Measurements on unstrained MoN (P63mc) find a volume of 10.01 Å³/atom (diffraction). At the MS-PBEl level, MoN (molybdenum mononitride) [P6₃/mmc, hexagonal] ((112̄0) in-plane biaxial strain of -1.2%) shows a V/N of 10 A^3/atom.